hexagonal perovskite Nb4Ba5O15 was studied in revTPSS, where its volume equals 14.3 Å³/atom. In the lab, it shows a volume of 14.28 Å³/atom (298 K, diffraction).
hexagonal GaPtMn (P63/mmc) was studied in BLYP (remark: in its own antiferromagnetic order), where its net magnetic moment equals 0.00 μB/atom. As measured, GaPtMn (P63/mmc) has a saturation moment per atom of 1.1 μB (single crystal, 2 K, SQUID-VSM magnetometry).
Th3P4-type La3S4 was studied in optB88-vdW, where its net magnetic moment equals 0.00 μB/atom.
schafarzikite (FeSb2O4) was studied in rVV10, where its lattice constant a equals 8.628 Å and its lattice constant c equals 5.959 Å. When it is measured, a = 8.592, c = 5.905 Å (Pb3O4 type).
Within r²SCAN-L, stephanite (Ag5SbS4) is found to have a volume of 21.5 Å³/atom. In experiments on it, the volume is 20.87 Å³/atom (diffraction).
Within PBE+D3, orthorhombic perovskite OsNaO3 is found to have an elastic constant C33 of 256 GPa, an elastic constant C44 of 67.2 GPa and an elastic constant C66 of 72.6 GPa.
Within r²SCAN+rVV10, 2H-molybdenum diselenide is found to have a lattice constant a of 3.305 Å and a lattice constant c of 13.092 Å. Experiment gives it a = 3.29, c = 12.8 Å (hexagonal).
Be2(BO3)(OH) (Pbca) was studied in PBE+D3 (remark: of the electrons alone, at long wavelengths), where its refractive index equals 1.63 and its birefringence equals 0.0843. Experiment gives it a refractive index of 1.591 (hambergite, at 589 nm, single tabulated index) and a size of the birefringence of 0.072 (hambergite, single crystal, at 589 nm, natural mineral).
α-NbO2 (I41/a) was studied in r²SCAN+D3, where its isotropic shear modulus equals 91.4 GPa, its isotropic Young's modulus equals 243 GPa, its isotropic Poisson's ratio equals 0.332, its elastic constant C11 equals 407 GPa, its elastic constant C12 equals 122 GPa and its elastic constant C13 equals 180 GPa. Experiment gives it a shear modulus of 97.7 GPa (tetragonal, 298 K, Hill average from single-crystal constants, ultrasonic pulse), a Poisson's ratio of 0.318 (tetragonal, 298 K, Hill average from single-crystal constants, ultrasonic pulse), a C11 of 433 GPa (single crystal, 293 K), a C12 of 93 GPa (low-temperature phase (distorted rutile), at low temperature) and a C13 of 171 GPa (single crystal, 293 K).
Bi2Pb3S6 (Cmcm) was studied in HSEsol, where its lattice constant a equals 4.058 Å, its lattice constant b equals 13.316 Å and its lattice constant c equals 20.535 Å. When it is measured, a = 4.09, b = 13.58, c = 20.51 Å (diffraction, on the paper's own axes).
Within revPBE+D3, Ca2ZnSi2O7 (P-421m) is found to have a volume of 12.8 Å³/atom. As measured, Ca2ZnSi2O7 (P-421m) has a volume of 12.80 Å³/atom (diffraction).
InCl3 (indium(III) chloride) (C2/m) was studied in DFT (PBEsol), where its lattice constant a equals 6.456 Å, its lattice constant b equals 11.175 Å, its lattice constant c equals 6.705 Å and its cell angle β equals 107.70 degrees. Experiment gives it a = 6.415, b = 11.09, c = 6.292 Å (229.99 K, X-ray diffraction, on the paper's own axes).
Within rVV10, tetragonal spinel trimanganese tetraoxide (remark: without LO-TO splitting) is found to have a highest zone-center phonon frequency of 584 cm-1. As measured, it has a highest zone-centre phonon of 660 cm⁻¹ (tetragonal spinel, single crystal, 300 K, Raman scattering).
UB2 (uranium diboride) (P6/mmm) was studied in hybrid DFT (HSE06), where its spin moment of U equals 1.09 μB.
Within r²SCAN+D3, B20 osmium monosilicide is found to have a lattice constant a of 4.735 Å. In the lab, it shows a = 4.729 Å (cubic).
Na3WO4Cl (P4/nmm) was studied in HSEsol, where its calculated least direct gap equals 6.27 eV.
Within BEEF-vdW, 1T-palladium ditelluride is found to have a lattice constant a of 4.138 Å and a lattice constant c of 5.295 Å. Measurements on PdTe2 (P-3m1) find a = 4.037, c = 5.132 Å (merenskyite).
Ba3ZnSb2O9 (P63/mmc) was studied in HSE06+D3, where its lattice constant a equals 5.797 Å and its lattice constant c equals 14.346 Å. As measured, it has a = 5.857 Å (6-layer polytype, 295 K, powder X-ray diffraction).
alpha-tungsten monoboride (I41/amd) was studied in revTPSS, where its bulk modulus equals 367 GPa. In experiments on it, the bulk modulus is 381 GPa (powder, radial X-ray diffraction in a diamond anvil cell to 36 GPa).
Within B3LYP, EuK2GeSe5 (P21/c) is found to have a calculated band gap of 2.00 eV. Experimentally, it has a band gap of 1.84 eV (monoclinic).
Ag5CsTe3 (P42/mnm) was studied in r²SCAN0, where its lattice constant a equals 14.826 Å and its lattice constant c equals 4.619 Å. Experiment gives Ag5CsTe3 (P42/mnm) a = 14.672, c = 4.601 Å (diffraction).
CoTiO3 (R-3) (on the r2SCAN+U structure) was studied in hybrid DFT (HSE06), where its calculated band gap equals 3.70 eV. In the lab, CoTiO3 (R-3) shows a band gap of 2.25 eV.
rutile-type manganese difluoride was studied in DFT (r2SCAN), where its lattice constant a equals 4.869 Å and its lattice constant c equals 3.296 Å. Experiment gives MnF2 (P42/mnm) a = 4.873, c = 3.31 Å (rutile).
Within LAK, Sn3HgCs2Se8 (P212121) is found to have a lattice constant a of 8.166 Å, a lattice constant b of 13.114 Å and a lattice constant c of 19.046 Å. Measurements on Sn3HgCs2Se8 (P212121) find a = 7.92, b = 12.666, c = 18.538 Å (293 K, diffraction, on the paper's own axes).
Within r²SCANh, A15-type V3Ge is found to have a spin moment of V of 1.10 μB.
chalcopyrite silver aluminium telluride was studied in r²SCAN+rVV10, where its formation energy equals -0.40 eV/atom.
GaZrPd2 (Fm-3m) was studied in vdW-DF2, where its volume equals 18.3 Å³/atom.
Within HSE06+D3, TlAsSe2 (P21/c) is found to have a calculated least direct gap of 1.34 eV.
Within LAK, inverse spinel NFO (Imma) is found to have an isotropic shear modulus of 75.3 GPa, an isotropic Young's modulus of 199 GPa and an isotropic Poisson's ratio of 0.323. Experiment gives NiFe2O4 (Fd-3m) a Young's modulus of 180 GPa and a Poisson's ratio of 0.327 (polycrystal, 298 K). Experiment gives NiFe2O4 (trevorite, Fd-3m) a shear modulus of 71.3 GPa (ultrasonic).
Within DFT (PBE), CrSi (chromium monosilicide) (P213) is found to have a lattice constant a of 4.596 Å. Experimentally, it has a = 4.629 Å (cubic B20, X-ray diffraction).
RTA (rubidium titanyl arsenate) was studied in r²SCAN+rVV10, where its formation energy equals -2.39 eV/atom.
tetragonal calcium tungsten oxide was studied in r²SCAN+rVV10, where its lattice constant a equals 5.217 Å and its lattice constant c equals 11.263 Å. Experimentally, it has a = 5.25, c = 11.4 Å (scheelite).